First-principles data

Formula & Symmetry & System & lab value & Method & Result \\
\hline
Al$_3$BC$_3$ & P6$_3$/mmc, hexagonal & - & - & r²SCAN+rVV10 & enthalpy of formation -0.21 eV per atom \\
MgCdZn$_2$Te$_4$ & I$\bar{4}$2m, tetragonal & - & - & r²SCAN's bands fitted to HSE06's (with spin-orbit coupling) & input bandgap (HSE06+SOC) 1.96 eV \\
strontianite (strontium carbonate) & - & (100) slab & - & r²SCAN+rVV10 & surface formation energy 0.72 J/m² \\
WMo$_2$NiB$_3$ & Cmcm, orthorhombic & - & - & r²SCAN, with independent particles & 193 nm k value of the film 2.42; film RI at 193 nm 2.02; thickness for OD 3 at 193 nm 43 nm \\
CsPtHg$_3$ & Pm$\bar{3}$m, cubic & - & - & r²SCAN & magnetic moment 0.00 μB/atom \\
Rh3Bi2S2 & C2/m & - & - & r²SCAN & K$_0$ 70 GPa \\
Tc$_2$Ge & Pnma, orthorhombic & - & - & GGA-PBEsol & enthalpy of formation -0.01 eV per atom \\
Bi$_2$TeS$_2$ & Pnma, orthorhombic & - & - & r²SCAN+rVV10 & crystal density 6.78 g cm⁻³; energy relative to competing phases 55 meV per atom; E$_{coh}$ 3.09 eV per atom \\
Cs$_3$BP$_2$ & C2/c, monoclinic & - & volume = 36.78 Å³/atom (diffraction) & r²SCAN & V/N 37.3 Å^3/atom \\
Cu$_2$HgSiS$_4$ & I$\bar{4}$2m, tetragonal & temperature: 600, bands: hse06, doping: 19 & - & r²SCAN's bands fitted to HSE06's (with spin-orbit coupling) & HSE06+SOC band gap of the bands used (negative for band overlap) 1.56 eV \\
ZrSnO$_4$ & Cmmm, orthorhombic & - & - & HSE & calculated smallest valence-to-conduction band separation at the same k-point 3.96 eV; crystal density 6.10 g cm⁻³; energy relative to competing phases 35 meV per atom \\
Ga3SiCN3 & P3m1 & - & - & r²SCAN+rVV10 & V/N 11.0 Å^3/atom \\
CuBe$_2$GaSe$_4$ & I$\bar{4}$, tetragonal & temperature: 300 & - & Boltzmann equation in r²SCAN & r2SCAN BTE lattice thermal conductivity at 300 K, averaged over x, y and z 14.65 W/(m K); lattice thermal conductivity along the least conductive direction at 300 K (r2SCAN) 14.28 W/(m K); lattice thermal conductivity anisotropy κ$_{max}$/κ$_{min}$ at 300 K (r2SCAN) 1.04; mean relative phonon linewidth at 300 K (r2SCAN) 0.8 %; off-diagonal fraction κ$_{OD}$/κ$_L$ at 300 K (BTE, r2SCAN) 0.58 % \\
Ba$_5$SrO$_6$ & C2/m, monoclinic & - & - & r²SCAN & shear modulus 39 GPa; Young's modulus 101 GPa \\
Ca$_3$MgSe$_4$ & P4/mmm, tetragonal & - & - & HSEsol & enthalpy of formation -2.01 eV per atom \\
Y$_3$NiZn$_3$Ge$_2$ & P$\bar{6}$2m, hexagonal & - & - & r²SCAN with the coupling to phonons & electronic heat capacity coefficient calculated with r2SCAN, after any correction for spin-orbit interaction 10.38 mJ/(mol K²) \\